DFT results

formula  symmetry  system  functional  remark  result  observed
ordered Ta0.5Nb0.5N  P4/mmm, No. 123  -  DFT-r2SCAN  -  lattice constant a 3.117 angstrom; unit-cell parameter c 4.405 angstrom; mass per unit volume 11.71 g/cc; average nearest-neighbor distance 2.203 angstrom  -
Co1 Ru7  P4/mmm, No. 123  uniaxial strain ε = +0.8% along [001]  DFT-PBEsol  -  lattice constant a 5.265 angstrom; unit-cell parameter c 3.759 angstrom; mass per unit volume 12.21 g/cc; average nearest-neighbor distance 2.609 angstrom; minimum first-shell distance around Ru 2.588 angstrom; d_max from Ru to its first coordination shell 2.676 angstrom  -
Ba3 Fe1 Ni1 O6  R-3c, No. 167  -  PBE+U  -  lattice constant a 10.20 angstrom; unit-cell parameter c 11.05 angstrom  -
ordered W0.75Mo0.25O3  Pmm2, No. 25  -  DFT-PBEsol  -  lattice constant a 5.303 angstrom; unit-cell edge length b 10.60 angstrom; unit-cell parameter c 3.956 angstrom; mass per unit volume 6.267 g/cc; average nearest-neighbor distance 1.818 angstrom; minimum first-shell distance around O 1.714 angstrom  -
MgAl2S4  Pnma  -  DFT-PBEsol  -  lattice constant a 12.48 angstrom; unit-cell edge length b 7.194 angstrom; unit-cell parameter c 5.909 angstrom; mass per unit volume 2.585 g/cc; average nearest-neighbor distance 2.317 angstrom; minimum first-shell distance around S 2.237 angstrom  a = 12.511, b = 7.22, c = 5.921 Å (diffraction, on the paper's own axes)
Al2 As5 Ga1 In2  R3m, No. 160  (11-20) in-plane biaxial strain of -2%  DFT-PBEsol  -  lattice constant a 4.083 angstrom; unit-cell parameter c 49.61 angstrom; mass per unit volume 4.979 g/cc; average nearest-neighbor distance 2.458 angstrom; minimum first-shell distance around Ga 2.414 angstrom; d_max from Ga to its first coordination shell 2.498 angstrom  -
ordered Sn0.75Ge0.25O2  I-42m, No. 121  pressurized to 10 GPa  DFT-PBEsol  -  lattice constant a 4.895 angstrom; unit-cell parameter c 10.37 angstrom; mass per unit volume 7.443 g/cc; average nearest-neighbor distance 1.921 angstrom; minimum first-shell distance around Sn 2.002 angstrom; d_max from Sn to its first coordination shell 2.156 angstrom  -
Ba1 O6 Ru2 Sr1  Amm2, No. 38  (100) in-plane biaxial strain of -0.75%  DFT-PBE  -  lattice constant a 7.574 angstrom; unit-cell edge length b 3.257 angstrom; unit-cell parameter c 10.42 angstrom; mass per unit volume 6.755 g/cc; average nearest-neighbor distance 2.130 angstrom; minimum first-shell distance around O 1.958 angstrom  -
Mo1 S8 Ta2 W1  Cm, No. 8  (001) in-plane biaxial strain of +1.6%  r2SCAN+D3(BJ)  -  lattice constant a 25.45 angstrom; unit-cell edge length b 3.304 angstrom; unit-cell parameter c 5.620 angstrom; mass per unit volume 6.497 g/cc; average nearest-neighbor distance 2.423 angstrom; minimum first-shell distance around W 2.407 angstrom  -
CsCl-type RuSi  -  -  DFT-PBE  -  lattice constant a 2.936 angstrom; mass per unit volume 8.472 g/cc; average nearest-neighbor distance 2.543 angstrom; minimum first-shell distance around Si 2.543 angstrom; d_max from Si to its first coordination shell 2.543 angstrom  a = 2.909 Å (CsCl type), density 8.5 g/cm³ (β, B2)
Co2Cr3O8  P63mc  -  PBE+U  -  lattice constant a 5.854 angstrom; unit-cell parameter c 9.043 angstrom  -
α-Ti  P63/mmc  -2.4% biaxial strain in the (0001) plane  DFT-PBE  -  lattice constant a 2.868 angstrom; unit-cell parameter c 4.740 angstrom; mass per unit volume 4.707 g/cc; average nearest-neighbor distance 2.868 angstrom; minimum first-shell distance around Ti 2.868 angstrom; d_max from Ti to its first coordination shell 2.891 angstrom  unstrained Ti (alpha, hcp, P63/mmc): a = 2.951 Å (powder, XRD); unstrained Ti (α, hexagonal, P63/mmc): density 4.5 g/cm³
Pb1 Sn9  C2, No. 5  -  DFT-PBEsol  doubtful: the k-mesh, or the interpolation on it, may be too coarse  lattice constant a 10.44 angstrom; unit-cell edge length b 8.366 angstrom; unit-cell parameter c 6.274 angstrom  -
In4AlP2Sb3  R3m  +2.25% biaxial strain in the (0001) plane  DFT-PBEsol  -  lattice constant a 4.466 angstrom; unit-cell parameter c 53.19 angstrom; mass per unit volume 4.953 g/cc; average nearest-neighbor distance 2.665 angstrom; minimum first-shell distance around In 2.539 angstrom; d_max from In to its first coordination shell 2.806 angstrom  -
chalcopyrite ZnGeP2  I-42d  -  DFT-r2SCAN  -  lattice constant a 5.444 angstrom; unit-cell parameter c 10.72 angstrom; mass per unit volume 4.178 g/cc; average nearest-neighbor distance 2.339 angstrom  a = 5.46, c = 10.71 Å (chalcopyrite, 298 K), density 4.12 g/cm³ (single crystal)
Na1 Sb1 Se2  R-3m, No. 166  -  DFT-PBEsol  -  lattice constant a 4.088 angstrom; unit-cell parameter c 21.01 angstrom; mass per unit volume 4.960 g/cc; average nearest-neighbor distance 2.905 angstrom  Na1 Sb1 Se2 (β, NaCl type, high-temperature modification, Fm-3m): density 4.73 g/cm³ (X-ray density)
Bi2Mn4O9  Pbam  -  PBE+U  -  lattice constant a 7.924 angstrom; unit-cell edge length b 8.651 angstrom; unit-cell parameter c 6.232 angstrom  -
Ga1 In4 N6 Sc1  P3m1, No. 156  -  DFT (LDA)  -  lattice constant a 3.453 angstrom; unit-cell parameter c 16.53 angstrom; mass per unit volume 6.401 g/cc; average nearest-neighbor distance 2.070 angstrom; minimum first-shell distance around In 2.119 angstrom; d_max from In to its first coordination shell 2.170 angstrom  -
Ge2 Hf1 O8 Zr1  P2, No. 3  -  DFT-PBE  -  lattice constant a 5.467 angstrom; unit-cell edge length b 5.488 angstrom; unit-cell parameter c 5.717 angstrom; mass per unit volume 5.966 g/cc; average nearest-neighbor distance 1.932 angstrom; cell angle beta (conventional cell) 118.2 degrees  -
ScCu2  I4/mmm  +0.8% biaxial strain in the (001) plane  DFT-PBE  -  lattice constant a 3.341 angstrom; unit-cell parameter c 8.311 angstrom; mass per unit volume 6.160 g/cc; average nearest-neighbor distance 2.708 angstrom; minimum first-shell distance around Sc 2.729 angstrom; d_max from Sc to its first coordination shell 2.760 angstrom  -
B4 In2 N3 P3  Amm2, No. 38  pressurized to 8 GPa  PBE+D3(BJ)  -  lattice constant a 5.731 angstrom; unit-cell edge length b 3.151 angstrom; unit-cell parameter c 17.03 angstrom; mass per unit volume 4.404 g/cc; average nearest-neighbor distance 1.684 angstrom; minimum first-shell distance around In 1.963 angstrom  -
N3 Nb1 Ti1 Zr1  Imm2, No. 44  uniaxial strain ε = -2.25% along [100]  DFT-PBE  -  lattice constant a 3.051 angstrom; unit-cell edge length b 4.442 angstrom; unit-cell parameter c 9.525 angstrom; mass per unit volume 7.050 g/cc; average nearest-neighbor distance 2.164 angstrom; minimum first-shell distance around Ti 2.109 angstrom  -
ordered W0.8Mo0.2N  P-6m2, No. 187  -  DFT-PBEsol  -  lattice constant a 2.846 angstrom; unit-cell parameter c 14.36 angstrom; mass per unit volume 14.86 g/cc; average nearest-neighbor distance 2.172 angstrom; minimum first-shell distance around W 2.148 angstrom; d_max from W to its first coordination shell 2.187 angstrom  -
orthorhombic perovskite CdSnO3  -  uniaxial strain ε = +0.75% along [010]  DFT-r2SCAN  -  lattice constant a 5.604 angstrom; unit-cell edge length b 7.981 angstrom; unit-cell parameter c 5.480 angstrom; mass per unit volume 7.565 g/cc; average nearest-neighbor distance 2.107 angstrom; minimum first-shell distance around Cd 2.262 angstrom  CdSnO3 (Pnma): a = 5.577, b = 7.874, c = 5.458 Å (single crystal, 300 K, on the paper's own axes); unstrained CdSnO3 (perovskite type, Pnma): density 7.615 g/cm³ (X-ray cell volume)
F7 Li2 Mn1 V1  Imma, No. 74  -  PBE+U  -  lattice constant a 7.653 angstrom; unit-cell edge length b 10.62 angstrom; unit-cell parameter c 7.088 angstrom  -
Ge1 O4 Zr1  I41/a, No. 88  uniaxial strain ε = +1.5% along [001]  DFT-PBEsol  -  lattice constant a 4.852 angstrom; unit-cell parameter c 10.69 angstrom; mass per unit volume 6.012 g/cc; average nearest-neighbor distance 1.839 angstrom; minimum first-shell distance around O 1.781 angstrom; d_max from O to its first coordination shell 1.781 angstrom  unstrained Ge1 O4 Zr1 (scheelite type, I41/a): a = 4.87, c = 10.57 Å
ordered Mg0.5Zn0.5Cu3  P4/mmm, No. 123  -  DFT-r2SCAN  -  lattice constant a 3.686 angstrom; unit-cell parameter c 7.332 angstrom; mass per unit volume 7.852 g/cc; average nearest-neighbor distance 2.570 angstrom; minimum first-shell distance around Cu 2.557 angstrom; d_max from Cu to its first coordination shell 2.642 angstrom  -
Co1 Ge1 Li2 O4  P2/m, No. 10  uniaxial strain ε = -1% along [010]  DFT-PBEsol  -  lattice constant a 5.092 angstrom; unit-cell edge length b 2.829 angstrom; unit-cell parameter c 5.205 angstrom; mass per unit volume 4.962 g/cc; average nearest-neighbor distance 1.969 angstrom; minimum first-shell distance around Ge 1.878 angstrom  -
delta′-Ti2N  I41/amd  -1.6% biaxial strain in the (001) plane  DFT-PBE  -  lattice constant a 4.082 angstrom; unit-cell parameter c 8.956 angstrom; mass per unit volume 4.884 g/cc; average nearest-neighbor distance 2.049 angstrom; minimum first-shell distance around N 2.049 angstrom; d_max from N to its first coordination shell 2.064 angstrom  unstrained Ti2N (P42/mnm): density 4.913 g/cm³ (X-ray density); unstrained Ti2N (δ', I41/amd): a = 4.144, c = 8.787 Å
Ce2 O6 Zr1  Immm, No. 71  -  DFT-PBE  -  lattice constant a 3.799 angstrom; unit-cell edge length b 5.350 angstrom; unit-cell parameter c 11.30 angstrom; mass per unit volume 6.758 g/cc; average nearest-neighbor distance 2.263 angstrom; min. NN distance for Zr 2.228 angstrom  -
WSeTe  P-6m2  P-6m2 order with 0% unlike pairs  rev-vdW-DF2  -  lattice constant a 3.414 angstrom; unit-cell parameter c 13.62 angstrom; mass per unit volume 9.429 g/cc; average nearest-neighbor distance 2.644 angstrom  -
HfO2  P42/nmc  -1.5% biaxial strain in the (110) plane  DFT-PBE  -  lattice constant a 3.572 angstrom; unit-cell parameter c 5.154 angstrom; mass per unit volume 10.63 g/cc; average nearest-neighbor distance 2.063 angstrom; minimum first-shell distance around O 2.063 angstrom; d_max from O to its first coordination shell 2.063 angstrom  unstrained HfO2 (tetragonal, P42/nmc): density 10 g/cm³